compound	symmetry	case	experiment	method	remark	result
Ta3Cu	Pm-3m	-	-	DFT-PBEsol	-	electronic density of states near the Fermi level (within about 0.2 eV) 1.117 states/eV per atom; average band velocity magnitude at E_F 3.796 10⁵ m/s
molybdenum aluminum germanide MoAlGe	P3₂12	+2.4% (0001) biaxial strain	-	SCAN	-	electronic density of states near the Fermi level (within about 0.2 eV) 0.558 states/eV per atom; total energy per atom referenced to zero strain 18.44 meV per atom; average in-plane normal stress (+ tensile, − compressive) 7.956 GPa
ordered Ba₀.₅Ca₀.₅NbO₃	P4/mmm	-	-	DFT-r2SCAN	doubtful	electronic density of states near the Fermi level (within about 0.2 eV) 0.248 states/eV per atom
intermetallic TiCuInAl	P4mm	constrained to the MnCuInAl lattice	-	DFT (LDA)	-	electronic density of states near the Fermi level (within about 0.2 eV) 0.573 states/eV per atom; average band velocity magnitude at E_F 3.269 10⁵ m/s
ReSSe	P3̄m1	-	-	DFT (LDA)	-	electronic density of states near the Fermi level (within about 0.2 eV) 0.605 states/eV per atom
intermetallic TiAg	P4/nmm	constrained to the TiCu lattice	-	DFT-PBEsol	-	electronic density of states near the Fermi level (within about 0.2 eV) 0.468 states/eV per atom; average band velocity magnitude at E_F 4.776 10⁵ m/s; intraband plasma frequency ω_p (isotropic average) 4.564 eV; in-plane Drude plasma frequency 4.902 eV; c-axis Drude plasma frequency 3.800 eV; (ρλ)_avg over directions 11.53 10⁻¹⁶ Ω m²
ordered TiSi₀.₅Ge₀.₅	Pmmm	applied [010]–[001] shear of +4.5%	-	PBE+SOC	-	electronic density of states near the Fermi level (within about 0.2 eV) 0.540 states/eV per atom
intermetallic MnPtNi₆	P4/mmm	-	-	SCAN	-	electronic density of states near the Fermi level (within about 0.2 eV) 0.987 states/eV per atom; spin polarisation near the Fermi level -66.61 %; highest spin magnetic moment among all atomic sites 3.739 μB
intermetallic MnRh₂Lu	Fm3̄m	-	-	vdW-DF-C09	-	electronic density of states near the Fermi level (within about 0.2 eV) 0.457 states/eV per atom; average band velocity magnitude at E_F 3.095 10⁵ m/s; spin polarisation near the Fermi level 44.29 %; highest spin magnetic moment among all atomic sites 3.641 μB
neodymium gold germanide NdAu₂Ge₂	I4/mmm	constrained to the NdAu₂Si₂ lattice	-	LDA+SOC	-	electronic density of states near the Fermi level (within about 0.2 eV) 2.548 states/eV per atom; highest spin magnetic moment among all atomic sites 3.221 μB
hafnium tungsten titanium carbide HfWTi₃C₅	R3m	-1.5% biaxial (0001) strain at constant perpendicular cell length	-	DFT-r2SCAN	-	electronic density of states near the Fermi level (within about 0.2 eV) 0.190 states/eV per atom
fcc Ni	-	-	ordered moment 0.6 μB (fcc, for Ni, 0 K, neutron diffraction)	DFT (LDA)	-	electronic density of states near the Fermi level (within about 0.2 eV) 1.669 states/eV per atom; average band velocity magnitude at E_F 2.832 10⁵ m/s; spin polarisation near the Fermi level -77.87 %; highest spin magnetic moment among all atomic sites 0.576 μB
hafnium vanadium selenide Hf₃VSe₈	-	two-dimensional (2D) nanosheet, biaxial in-plane strain ε = +1.6%	-	DFT-r2SCAN	doubtful: the average over energy may be far from the value at the Fermi level itself, and can even change the other way	electronic density of states near the Fermi level (within about 0.2 eV) 0.508 states/eV per atom
GeSiCSn	R3m	-1% biaxial strain in the (0001) plane	-	DFT-PBE	-	electronic density of states near the Fermi level (within about 0.2 eV) 0.053 states/eV per atom; total energy per atom referenced to zero strain 2.801 meV per atom; average in-plane normal stress (+ tensile, − compressive) -2.250 GPa
ordered ZrGe₀.₇₅Sn₀.₂₅	P3m1	-	-	DFT-PBEsol	-	electronic density of states near the Fermi level (within about 0.2 eV) 0.622 states/eV per atom
ScZrGa2	Pmmm	+2% biaxial strain in the (001) plane	-	DFT-PBEsol	-	electronic density of states near the Fermi level (within about 0.2 eV) 0.730 states/eV per atom; average band velocity magnitude at E_F 3.515 10⁵ m/s; total energy per atom referenced to zero strain 5.128 meV per atom; average in-plane normal stress (+ tensile, − compressive) 2.602 GPa
AuBi3	P4/mmm	-	-	DFT-PBE	-	electronic density of states near the Fermi level (within about 0.2 eV) 0.471 states/eV per atom
Ag3Sb	Pm-3m	at 5 GPa	-	DFT (LDA)	-	electronic density of states near the Fermi level (within about 0.2 eV) 0.275 states/eV per atom
Ni2MnIn	Fm-3m	-0.8% biaxial strain in the (001) plane	unstrained Ni2MnIn (Fm-3m): ordered moment 3.7 μB (for Mn, 15 K, XMCD)	DFT-PBE	-	electronic density of states near the Fermi level (within about 0.2 eV) 0.694 states/eV per atom; average band velocity magnitude at E_F 4.523 10⁵ m/s; spin polarisation near the Fermi level -34.79 %; highest spin magnetic moment among all atomic sites 3.461 μB; total energy per atom referenced to zero strain 0.263 meV per atom; average in-plane normal stress (+ tensile, − compressive) -0.359 GPa
hcp Cd	P6₃/mmc	-	-	rSCAN	-	electronic density of states near the Fermi level (within about 0.2 eV) 0.214 states/eV per atom; average band velocity magnitude at E_F 14.64 10⁵ m/s
Pd₃TeO₆	R3	-	-	LDA+U	-	electronic density of states near the Fermi level (within about 0.2 eV) 0.419 states/eV per atom
PrNi2Sb2	I4/mmm	-	-	r2SCAN+rVV10	not the ground state	electronic density of states near the Fermi level (within about 0.2 eV) 1.348 states/eV per atom; spin polarisation near the Fermi level 67.99 %; highest spin magnetic moment among all atomic sites 2.363 μB
PbTiCSn	P3m1	-	-	DFT-PBE	-	electronic density of states near the Fermi level (within about 0.2 eV) 0.629 states/eV per atom; average band velocity magnitude at E_F 2.650 10⁵ m/s
vanadium selenide VSe₂	P3̄m1	-	-	r2SCAN+rVV10	-	electronic density of states near the Fermi level (within about 0.2 eV) 0.432 states/eV per atom; average band velocity magnitude at E_F 2.597 10⁵ m/s; spin polarisation near the Fermi level 49.59 %; highest spin magnetic moment among all atomic sites 1.195 μB